Computed values

Compound & Symmetry & Case & Method & Cell volume per atom [Å³ per atom] & observed \\
\hline
scheelite scandium vanadate & - & +1.5% biaxial strain in the (001) plane & hybrid DFT (HSE06) & 10.5 & unstrained ScVO4 (I41/amd): volume 11.72 Å³/atom (diffraction) \\
tetragonal InBSb$_{2}$ & P$\bar{4}$m2, No. 115 & - & r2SCAN+D4 & 25.5 & - \\